DFT results

When Li2Dy3O(BO3)3 (space group P1) is calculated with r²SCAN, the high-frequency dielectric constant is 3.14, the wavenumber of the lowest optical phonon at the Γ point is 63 1/cm and the highest Γ-point phonon frequency including LO–TO splitting is 1465 1/cm.
When Na5PS4Cl2 (space group Amm2) is calculated with r²SCAN, the high-frequency dielectric constant is 3.04.
We ran r²SCAN on AgBi2S3Br (space group P21/m) and found that its high-frequency dielectric constant is 9.99.
When KPaO3 (space group Pm-3m) is calculated with r²SCAN, the high-frequency dielectric constant is 4.11.
When spinel ZnCr2Se4 is calculated with PBE+U, the high-frequency dielectric constant is 11.73, the wavenumber of the lowest optical phonon at the Γ point is 90 1/cm and the maximum vibrational wavenumber is 287 1/cm. Experimentally, ZnCr2Se4 (Fd-3m) has an electronic permittivity of 8 (cubic normal spinel, single crystal, 295 K, Lorentz fit of infrared reflectivity up to 5000 cm-1).
We ran HSE on copper silver selenide (space group Cmcm) and found that its high-frequency dielectric constant is 8.08, its wavenumber of the lowest optical phonon at the Γ point is 25 1/cm and its highest Γ-point phonon frequency including LO–TO splitting is 228 1/cm.
We ran r²SCAN on potassium hexafluorophosphate (space group R-3) and found that its high-frequency dielectric constant is 1.92.
When Ca2AuAs (space group Fm-3m) is calculated with r²SCAN, the high-frequency dielectric constant is 27.42, the wavenumber of the lowest optical phonon at the Γ point is 68 1/cm and the highest Γ-point phonon frequency including LO–TO splitting is 192 1/cm.
When NaGaS2 (space group I4/mcm) is calculated with r²SCAN, the high-frequency dielectric constant is 4.84, the min. optical phonon freq. is 73 1/cm, the highest Γ-point phonon frequency including LO–TO splitting is 397 1/cm and the in-phase vibration frequency of Na and its periodic replicas is 122 1/cm.
When Rb3NbTe4 (space group P-421c) is calculated with r²SCAN, the high-frequency dielectric constant is 4.86.
We ran r²SCAN on RbAgNb2O6 (space group R3m) and found that its high-frequency dielectric constant is 5.33, its min. optical phonon freq. is 12 1/cm, its highest Γ-point phonon frequency including LO–TO splitting is 895 1/cm and its in-phase vibration frequency of Ag and its periodic replicas is 62 1/cm.
When K2Zr(BO3)2 (space group R-3m) is calculated with r²SCAN, the high-frequency dielectric constant is 3.04, the min. optical phonon freq. is 79 1/cm, the highest Γ-point phonon frequency including LO–TO splitting is 1397 1/cm, the largest principal refractive index is 1.80 and the largest principal component of the Born dynamical charge on zirconium is 5.61 e.
When Tl2Sr(SeO4)2 (space group R-3m) is calculated with r²SCAN, the high-frequency dielectric constant is 3.51, the wavenumber of the lowest optical phonon at the Γ point is -59 1/cm and the highest Γ-point phonon frequency including LO–TO splitting is 918 1/cm.
When NaTiO(AsO4) (space group Cc) is calculated with r²SCAN, the high-frequency dielectric constant is 3.87, the wavenumber of the lowest optical phonon at the Γ point is 76 1/cm and the highest Γ-point phonon frequency including LO–TO splitting is 949 1/cm.
We ran GGA-PBEsol on LiSc(CN2)2 (space group P2/m) and found that its high-frequency dielectric constant is 4.90, its wavenumber of the lowest optical phonon at the Γ point is 143 1/cm, its highest Γ-point phonon frequency including LO–TO splitting is 2227 1/cm and its total width of the hyperbolic bands is 579 1/cm.
When beta-sodium disulfide is calculated with r²SCAN, the high-frequency dielectric constant is 3.73, the wavenumber of the lowest optical phonon at the Γ point is 67 1/cm and the highest Γ-point phonon frequency including LO–TO splitting is 450 1/cm.